First-principles data

- Cd3 Hg3 Se2 Te4 [P3m1]: PET-MAD-S 1.6 (machine-learned potential) lowest q = 0 optical phonon frequency ν_opt (minus sign if imaginary) 15.13 1/cm
- Al2 La1 O6 Sb1 [R32]: LDA calculated direct band gap 1.644 eV
- Ag1 Bi1 O7 Ta2 [P4/mmm]: PBEsol electron effective mass 0.90 mₑ
- ordered GaP₀.₅As₀.₅ [Pmc2₁], uniaxial [010] strain of +2.4%: MACE-MPA-0 (machine-learned potential) energy relative to the unstrained structure 4.060 meV per atom, axial stress under uniaxial loading (tensile positive) 2.423 GPa
- chalcopyrite AgGaS2 [I-42d], at 1 GPa: PBEsol lattice constant a 5.630 angstrom, cell length c 10.44 angstrom, D_calc 4.853 g/cm³, mean nearest-neighbour distance 2.332 angstrom, minimum first-shell distance around Ag 2.488 angstrom, longest Ag bond length in the first coordination shell 2.488 angstrom [experimental value: AgGaS2 (I-42d) at ambient pressure: density = 4.702 g/cm³ (298 K); AgGaS2 (chalcopyrite, I-42d) at ambient pressure: a = 5.763, c = 10.313 Å (single crystal, 298 K, single-crystal x-ray diffraction)]
- Cu2FeSSe2 [P3m1], +2% uniaxial strain along [11-20], other dimensions held: PBEsol calculated VBM–CBM gap 0.0 eV
- Nb1 Si4 Zr1 [P2/c]: PBEsol DOS near EF (about ±0.4 eV) 0.275 states/eV per atom
- Cs2PbMgBr6 [P4/mmm]: PBE calculated direct band gap 2.084 eV
- Ge6 Si5 Sn1 [Cm], uniaxial strain ∥ [100]: +2.4%, transverse dimensions constant: PET-OMAD-S (machine-learned potential) energy relative to the unstrained structure 5.128 meV per atom, axial stress under uniaxial loading (tensile positive) 3.053 GPa
- In3GaSe2S2 [P3m1]: r²SCAN+D3(BJ) calculated VBM–CBM gap 1.1 eV
- Cu1 I1 Mg1 P1 [P4/mmm]: PBE+D3 DOS near EF (about ±0.2 eV) 0.580 states/eV per atom, average band velocity magnitude at EF 4.561 10⁵ m/s
- F4 Ga1 Li1 [P-43m]: PET-MAD-S 1.6 (machine-learned potential) (remark: without LO-TO splitting) highest optical phonon frequency at Γ 650 1/cm